{"formula": "W", "xc": "GGA-PBEsol", "volume [Å³/atom]": 15.7, "experiment": "volume 15.85 Å³/atom (diffraction)"}
{"formula": "MgCd₃Se₂S₂", "sg": "R3m, no. 160", "case": "(2,2) superlattice", "xc": "PET-MAD-S 1.6 (machine-learned potential)", "shear modulus (Hill average) [GPa]": 15.55, "Young's modulus (Hill average) [GPa]": 42.56, "elastic constant C11 [GPa]": 80.22, "elastic constant C12 [GPa]": 42.81, "elastic constant C13 [GPa]": 39.04, "elastic constant C33 [GPa]": 82.64}
{"formula": "Zr₂Hf₂C₃S", "sg": "Cmm2, no. 35", "case": "(2,2) superlattice", "xc": "SevenNet-0 (machine-learned potential)", "energy of formation [eV/atom]": -1.12}
{"formula": "GaInSc₄S₂", "sg": "P-6m2, no. 187", "case": "(1,1) superlattice", "xc": "PBEsol+SOC", "density of states within about 0.4 eV of the Fermi level [states/eV per atom]": 0.567}